DFT results

compound	space group	system	experiment	method	remark	result
GaSbBr6	-	two-dimensional (2D) nanosheet	-	PBE	-	calculated VBM–CBM gap 2.18 eV
Ge3Si3N8	Pm	-3% equibiaxial strain in (001), other strain components zero	-	mBJ	-	electron effective mass 0.42 m₀
rock salt lanthanum monoarsenide	-	under an applied pressure of 3 GPa	-	PBEsol	-	calculated VBM–CBM gap 0.00 eV
TiW2NbCo8	P3m1	-	-	vdW-DF-C09	doubtful	net magnetic moment μ 0.00 μ_B/atom
InAlSb2	P3m1	-	-	LDA	-	lowest optical-branch frequency at the BZ center (negative for an imaginary mode) 37.38 1/cm
tin difluoride (SnF2)	P4_2/mnm	-	SnF2 (monoclinic, C2/c): density = 4.87 g/cm³ (single crystal)	PBE	doubtful	ρ_calc 4.380 g/cm³
GeSi7	I-42m	-1.5% equibiaxial strain in (001)	-	revPBE	-	calculated direct band gap 0.811 eV
GaAlS3	Imma	-	-	PET-OMat-S (machine-learned potential)	-	average volume per atom 18.5 Å3/atom
caesium cadmium fluoride (CsCdF3)	R3c	fixed CsPbF3 cell	-	PBEsol	-	calculated VBM–CBM gap 2.75 eV
BaHfMoO6	F-43m	-	-	PBE	-	formation enthalpy -2.73 eV per atom
AlInO3	P6_3/mmc	-	-	PBEsol	without LO-TO splitting	highest optical phonon frequency at Γ 758 1/cm
Ag3Cd2Eu	Cmmm	fixed EuAg3Au2 cell	-	PBEsol	-	net magnetic moment μ 1.18 μ_B/atom
CoPtOSe	R3m	+2.25% uniaxial deformation along [1-100], cell otherwise fixed	-	r2SCAN	doubtful	DOS within ~0.2 eV of E_F 0.292 states/eV per atom
Li6CS	P-6m2	+3% biaxial strain in the (0001) plane	-	PET-OMat-S (machine-learned potential)	-	average volume per atom 13.0 Å3/atom
BC8 germanium	-	-	Ge (Fd-3m): volume = 22.63 Å³/atom (diffraction)	PET-OMat-S (machine-learned potential)	-	average volume per atom 21.8 Å3/atom
indium(II) telluride (InTe)	-	two-dimensional (2D) nanosheet	-	PET-OMat-S (machine-learned potential)	-	mean in-plane stiffness (2D Young's modulus) 37.43 N/m